First-principles data

potassium indium hydride KInH in R-3m, no. 166, (11-20) face, film 5.1 angstroms in thickness by PBEsol => surface energy 0.36 J/m²
Nb-V-Mn compound Nb<sub>4</sub>VMn<sub>5</sub> in P4/mmm, no. 123, (110) face, film 6.3 angstroms in thickness by r2SCAN (remark: doubtful) => surface energy 2.12 J/m²
Au-Sn compound Au<sub>9</sub>Sn in C2/m, no. 12 by PBEsol => density of states within about 0.2 eV of the Fermi level 0.300 states/eV per atom
V-Ir compound VIr<sub>3</sub> in P6<sub>3</sub>/mmc, no. 194, (0001) face, film 8.6 angstroms in thickness by r2SCAN => mean distance to the nearest neighbour 2.572 Å, distance between the film's outermost nuclei 6.395 Å, shortest distance between two atoms 2.562 Å
cesium aluminum telluride CsAlTe<sub>2</sub> in I4/mcm, no. 140, (100) face, film 13.5 angstroms in thickness by r2SCAN => electron affinity 2.83 eV
B-V<sub>2</sub>O<sub>5</sub>, Pt-for-vanadium substitution, site fraction 1/8 by LDA => net spin moment of the cell 0.999 μB, largest spin moment on one atom 0.381 μB
InAt<sub>3</sub> in C2/m, no. 12, 2D slab, 1L by MS-B86bl => calculated smallest direct gap 1.778 eV
Sc-Hf-Au compound ScHfAu<sub>4</sub>, film, in (010) orientation,, approximately 9 Å in thickness, {100}-oriented in the parent tetragonal frame, silver in place of the outermost gold by PBEsol => mean distance to the nearest neighbour 2.749 Å, height between the outermost atoms 7.192 Å, distance from a replaced site to the nearest atom of the rest of the film 2.808 Å
Hf-Ru-Al compound Hf<sub>2</sub>RuAl<sub>3</sub> in R-3m, no. 166, neutral Al vacancy, 24-site supercell by r2SCAN => mean outward shift of the defect site's first shell of neighbours -0.081 Å, largest shift of a host atom 0.141 Å
vanadium selenide VSe<sub>2</sub> in Cmce, no. 64, 2D slab, 2L by r2SCAN+D3(BJ) => largest spin moment on one atom 1.108 μB
ceria (CeO2) in Fm-3m, neutral Ce interstitial, 24-atom cell by PBEsol => largest shift of a host atom 0.152 Å
Y2Cu2Ga in C2/c by PBEsol => density of states within about 0.2 eV of the Fermi level 0.763 states/eV per atom
Zn<sub>3</sub>Se<sub>2</sub>Te in Cc, no. 9 by HSE06 => lattice constant a 7.162 Å, lattice constant b 12.41 Å, lattice constant c 7.159 Å, density 5.332 g/cm³, mean distance to the nearest neighbour 2.499 Å, β of the conventional cell 109.4 °
Ni2Cu7 in P-31m by PBEsol => volume 11.0 Å³ per atom
BiBaSbB<sub>2</sub>O<sub>7</sub> in R3, no. 146 by vdW-DF3-opt1 => mean electron effective mass 0.62 electron masses
W-Co-Ni compound WCoNi<sub>2</sub> in I4/mmm, no. 139 by r2SCAN => elastic constant C33 407.9 GPa, elastic constant C44 160.8 GPa, Poisson's ratio (Hill average) 0.313, longitudinal speed of sound in a polycrystal 5.838 km/s, transverse speed of sound in a polycrystal 3.044 km/s, elastic Debye temperature 449.6 K
barium strontium tin oxide BaSrSnO<sub>4</sub> in Cmc2<sub>1</sub>, no. 36 by PBEsol => mean electron effective mass 0.39 electron masses
RaAs2O6 in P-31m, (10-11) surface, 7.0 Å film by r2SCAN+rVV10 => electron affinity 2.29 eV
Fe-Zn compound Fe<sub>8</sub>Zn in I4/mmm, no. 139 by PBEsol+DMFT => largest lasting moment of a d shell in the paramagnet 1.830 μB, largest instantaneous moment of a d shell 2.357 μB
titanium rhodium boride Ti<sub>2</sub>Rh<sub>6</sub>B in Fm-3m, no. 225, Nb-for-Ti substitution, site fraction 1/8 by PBEsol => density of states within about 0.4 eV of the Fermi level 0.527 states/eV per atom
Ga6AlBN4As4 in P1 by r2SCAN => mean distance from Al to its nearest neighbour 1.857 Å
V-Mo compound VMo<sub>4</sub> in C2/m, no. 12 by r2SCAN => calculated band gap 0.00 eV
IrGe4 in P3121 by HSE03 => density of states within about 0.4 eV of the Fermi level 0.194 states/eV per atom
titanium rhodium arsenide TiRh<sub>5</sub>As in P4/mmm, no. 123, neutral Rh-on-Ti antisite defect, 28-site supercell by r2SCAN => density of states within about 0.4 eV of the Fermi level 0.824 states/eV per atom
Ti4CO5 in C2/m by MACE-MPA-0 (machine-learned potential) => lowest optical phonon at the zone centre (negative if imaginary) 129.3 cm⁻¹
AgP<sub>2</sub>BiS<sub>6</sub> in P-1, no. 2, Se-for-S substitution (site 2 of 6), site fraction 1/24 by HSE06 => calculated widest gap near the Fermi level 1.991 eV, calculated gap between filled and empty levels 1.991 eV [measured: undoped AgP2BiS6 (P-1): band gap = 1.7 eV (powder, 295 K, diffuse reflectance)]
Pt-Ag compound PtAg<sub>5</sub> in P-62m, no. 189 by BEEF-vdW (remark: doubtful: it includes the strain energy of another functional's geometry) => formation energy 0.02 eV per atom
Yb2Pd3Ir in R-3m by r2SCAN (remark: doubtful: two programs disagree under PBEsol) => formation energy -0.85 eV per atom
α-NiK<sub>3</sub>O<sub>2</sub> by r2SCAN+rVV10 => largest spin moment on one atom 0.845 μB
WCrCN in P3m1, no. 156, P-for-N substitution, site fraction 1/9 by r2SCAN => lattice constant a 2.844 Å, lattice constant c 5.434 Å, mean distance from the doped site to its 6 nearest neighbours 2.265 Å, change in volume per atom 2.580 %
Nb<sub>2</sub>ZrHfSe<sub>6</sub>Te<sub>2</sub> in Pm, no. 6 by HSE06 (remark: doubtful: it includes the strain energy of another functional's geometry) => energy of mixing from HfNbSe3Te and ZrNbSe3Te in the Pm structure 2.502 meV/atom
Bi<sub>2</sub>ScS<sub>4</sub>Cl in C2/m, no. 12 by HSE06 => calculated widest gap near the Fermi level 2.650 eV, calculated gap between filled and empty levels 2.650 eV